Calculated properties

Experimentally, PtGe (Pnma) has a band gap of 0 eV (a metal, no gap). rSCAN gives cubic PtGe (space group F-43m) a calculated band gap of 0.00 eV. DFT-PBE gives cubic InCd3 (space group Pm-3m) a calculated band gap of 0.00 eV. DFT-PBEsol gives tetragonal Pb2BiTaO6 (space group P4/mmm) (at 6 GPa) a calculated band gap of 0.00 eV. HSE06@PBE predicts that orthorhombic Al2B4N3P3 (space group Amm2) has a calculated band gap of 1.04 eV.